Simulation summary

α-AgGaO2 (space group R-3m) by HSE => lattice parameter along the a axis 2.997 Å, cell length c 18.56 Å, crystal density 7.230 g cm⁻³, average nearest-neighbor distance 2.022 Å, Ga–neighbour distance averaged over the 6 closest atoms 1.997 Å; vs expt.: a = 2.991, c = 18.555 Å (3-layer polytype, powder XRD)
Pb3SnF4Br4 (space group #8), +1.6% strain along the [010] axis, no transverse cell relaxation by optB88-vdW (remark: doubtful: the cells may differ in a second way, such as a distortion that only some of them made, so their differences needn't come from the stated change) => strain energy E_s 1.107 meV/atom, longitudinal stress in uniaxial tension (+) or compression (−) 0.851 GPa
NaH3N3C3O3Cl (space group #160), -0.75% equibiaxial strain in (0001) by GGA-PBEsol => strain energy E_s 0.290 meV/atom, avg. in-plane stress (+ = tension) -0.466 GPa
CoB (space group Pnma), +1.6% biaxial strain in the (001) plane by WC => calculated E_gap 0.0 eV; vs expt.: unstrained CoB (Pnma): band gap = 0 eV (a metal, no gap)
niobium ruthenium arsenide NbRuAs (space group #216) by DFT-LDA => E_f -0.5 eV atom⁻¹
Li6OTe2 (space group #164) by r2SCAN+D3(BJ)-ATM (remark: without LO-TO splitting) => ω_max(Γ) 533 cm^-1
CuBa3N2O (space group #123) by SevenNet-0 (machine-learned potential) => c44 14.74 GPa, VRH Poisson's ratio 0.327, polycrystalline P-wave velocity 3.901 km/s, speed of sound (shear waves, polycrystal) 1.977 km/s, θ_D from elastic constants 234.4 K
CS2 (space group #167), P = 4 GPa by HSE06+D3(BJ) => calculated E_gap 2.8 eV